Computed values

| crystal | space group | system | method | remark | result | expt. |
|---|---|---|---|---|---|---|
| InPt | Pm-3m | on the lattice of InRh | PW91 | - | density of states within about 0.2 eV of the Fermi level 0.353 states/eV per atom; mean Fermi velocity 10.23 10⁵ m/s | - |
| CaGaGeH | P3m1, no. 156 | -1% equibiaxial strain in (0001) | GGA-PBE | - | lowest optical phonon at the zone centre (negative if imaginary) 139.4 cm⁻¹ | - |
| Sb$_2$S$_2$Te | I4/mmm, no. 139 | under 6 GPa pressure | PET-MAD-S 1.6 (machine-learned potential) | - | volume 23.3 Å³/atom | - |
| TaWC2 | P4/mmm | +1.5% biaxial strain in the (001) plane | GGA-PBEsol | - | lattice constant a 3.149 Å; lattice constant c 4.386 Å; density 14.85 g/cm³; mean distance to the nearest neighbour 2.193 Å; shortest distance from Ta to its first shell of neighbours 2.193 Å; longest distance from Ta to its first shell of neighbours 2.227 Å | - |
| ordered Sn$_{0.25}$Ge$_{0.25}$Si$_{0.5}$O$_2$ | Cmmm, no. 65 | - | r²SCAN | - | bulk modulus 268 GPa | - |
| 1T-titanium(IV) selenide | - | under 3 GPa pressure | r2SCAN+rVV10 | - | calculated band gap 0.00 eV | TiSe2 (P-3m1) at ambient pressure: band gap = 0.07 eV |
| open-framework elemental silicon (Si24) | Cmcm, no. 63 | - | MACE-MPA-0 (machine-learned potential) | - | shear modulus (Hill average) 41.20 GPa; Young's modulus (Hill average) 103.9 GPa; energy relative to the lonsdaleite structure 105.5 meV/atom; Poisson's ratio (Hill average) 0.261; Vickers hardness (empirical estimate) 6.222 GPa; longitudinal speed of sound in a polycrystal 7.704 km/s | Si (Fd-3m): shear modulus = 63.7 GPa (300 K), Young's modulus = 161 GPa (polycrystal), Poisson's ratio = 0.23 (substrate, approximate), longitudinal speed of sound = 9.04 km/s; Si (cubic, Fd-3m): Knoop hardness = 1150 kgf/mm² (298 K) |
| La$_2$CdGa | Amm2, no. 38 | - | RPBE | - | energy of formation -0.39 eV/atom | - |
| MoCr3O8 | P2/m | -2.4% uniaxial strain along [001], other dimensions held | GGA-PBE | - | density of states within about 0.4 eV of the Fermi level 0.318 states/eV per atom; spin polarisation near the Fermi level 63.26 %; largest spin moment on one atom 2.474 μB | - |
| Fe$_2$Pt$_3$Ni$_3$ | Pmm2, no. 25 | - | GGA-PBE | doubtful: it includes the strain energy of another functional's geometry | energy of formation -0.14 eV/atom | - |
| Al$_3$PAsSb | Cm, no. 8 | - | MACE-MPA-0 (machine-learned potential) | - | lowest optical phonon at the zone centre (negative if imaginary) 84.19 cm⁻¹ | - |
| Sc$_2$GaN$_3$ | P-6m2, no. 187 | ordered, space group P3m1, 33% unlike pairs | r²SCAN | - | calculated band gap 1.18 eV | - |